Benchmark for HgC4F6 (P-1)

### Volume
| source | value | notes |
|---|---|---|
| optB86b-vdW | 14.31 Å³/atom | calculated |
| HSE06+D3 | 14.97 Å³/atom | calculated |
| rev-vdW-DF2 | 14.62 Å³/atom | calculated |
| r2SCAN+D4 | 13.97 Å³/atom | calculated |
| lab | 13.73 Å³/atom | 110 K, diffraction |